Simulation summary

| crystal | symmetry | functional | volume per atom [A^3/atom] | experiment |
|---|---|---|---|---|
| WS2 (tungsten disulfide) | P63/mmc, No. 194 | PET-OMat-S+D3(BJ) (machine-learned potential) | 18 | volume = 17.68 Å³/atom (diffraction) |
| ordered Mg0.8Zn0.2O | I4/mmm, No. 139 | SevenNet-l3i5 (machine-learned potential) | 10 | - |